Benchmark for BaZnAsF (P4/nmm)

Bulk modulus. In the lab it is 56 GPa (powder, synchrotron XRD in a diamond anvil cell to 17.5 GPa). Calculations give 55 GPa with r²SCAN, 53.41 GPa with PET-MAD-S 1.6+D3(BJ) (machine-learned potential), 56.19 GPa with GGA-PBEsol, 68.23 GPa with DFT-LDA, 51.46 GPa with PET-OMAD-S (machine-learned potential), 52 GPa with HSE, 49.04 GPa with GGA-PBE and 58 GPa with r2SCAN+rVV10.

Debye temperature. Measurements give 292 K (polycrystal, calorimetric, T^3 term of the low-temperature specific heat). Calculations give 277 K with r²SCAN, 277 K with PET-MAD-S 1.6+D3(BJ) (machine-learned potential), 264.6 K with PET-OMAD-S (machine-learned potential), 236.8 K with GGA-PBEsol, 243.6 K with GGA-PBE and 298.2 K with DFT-LDA.

Lattice constant a. In the lab it is 4.235 Å (powder XRD) and 4.238 Å (tetragonal ZrCuSiAs-type, 300 K, powder XRD). Calculations give 4.271 Å with GGA-PBE, 4.233 Å with r²SCAN and 4.202 Å with GGA-PBEsol.